ZnBr2·2H2O (Immm): calculated and measured properties

Formation energy. Calculations give -1.048 eV/atom with r²SCAN+rVV10. Experiment gives -923.9 kJ/mol for ZnBr2(H2O)2, or -1.064 eV/atom (formation enthalpy, 298 K).

Volume. Calculations give 15.08 Å³/atom with r²SCAN+rVV10. In the lab it is 15.95 Å³/atom (diffraction).